DFT results

wurtzite GaN [P63mc], -1.5% biaxial strain in the (0001) plane / Tersoff (force field) (remark: without LO-TO splitting) / ω_max(Γ) 813 cm⁻¹; vs observed: unstrained GaN (P63mc): highest zone-centre phonon = 692 cm⁻¹ (300 K, inelastic x-ray scattering)
lutetium disilicate (Lu2Si2O7) [Fd-3m, #227] / PBEsol / mh* (harmonic average over directions) 1.317 m0
MgZnGaAl3O8 [R3m, #160] / PBE+D3(BJ) / computed Eg (direct) 3.991 eV
TiMn2P [I41/amd] / PBE / net magnetization 0.00 μB per atom
HfZrSi2O8 [Amm2, #38], at a pressure of 3 GPa / PBE+D3(BJ) / computed Eg (direct) 2.959 eV
Ba3Hf3Al2 [P-4m2, #115], at a pressure of 3 GPa / PBEsol / lattice constant a 4.763 Å / length of lattice vector c 9.131 Å / mass density 8.027 g/cm^3 / ⟨dNN⟩ 3.176 Å / d_min(Hf–first shell) 3.052 Å / longest Hf bond length in the first coordination shell 3.368 Å
ordered Ta0.5Nb0.5P [Cm, #8], at a pressure of 12 GPa / HSE06 / computed VBM–CBM gap 0.00 eV
InGaP2 [Amm2] / GFN1-xTB (tight binding) / relative energy E_rel (reference: Pmn21 ordering) 9.808 meV per atom
NiS [P42/mmc], on the lattice of PtS / PBEsol / c33 141.3 GPa / c44 27.59 GPa / largest on-site spin moment 0.000 μ_B / VRH Poisson's ratio 0.222 / vL (polycrystal) 4.580 km/s / transverse elastic wave velocity in the polycrystal 2.738 km/s; vs observed: unstrained NiS (P63/mmc): ordered moment = 1.45 μB (powder, for Ni, 4.2 K, neutron diffraction)
Ta3Al5 [Pmmm, #47], +2% equibiaxial strain in (001), other strain components zero / PET-OMat-S (machine-learned potential) / energy difference ΔE with respect to the unstrained lattice 11.55 meV per atom / mean in-plane normal stress in the tension-positive convention 5.482 GPa
ZrSnSe4, sheet, -2.4% uniaxial strain in its plane, at right angles to a shortest lattice vector / PBE / in-plane lateral strain 0.925 %
SnWO5 [I4mm, #107] / PBE (remark: doubtful: it includes the strain energy of another functional's geometry) / formation enthalpy -1.72 eV per atom
Gd3Hf2AuBi3 [P63/mcm, #193] / PBE+U / largest on-site spin moment 6.980 μ_B
Na2Cr2SnO6 [C2/m, #12] / PBE+U / volume per atom 12.4 Å3/atom
Hf2Ta3C5 [R-3m] / PET-MAD-S 1.6 (machine-learned potential) / VRH shear modulus G 155.3 GPa / E_VRH 385.0 GPa / c11 453.2 GPa / c12 133.8 GPa / c13 166.6 GPa / c33 376.0 GPa
tetragonal strontium magnesium tungstate / PBE / volume per atom 12.8 Å3/atom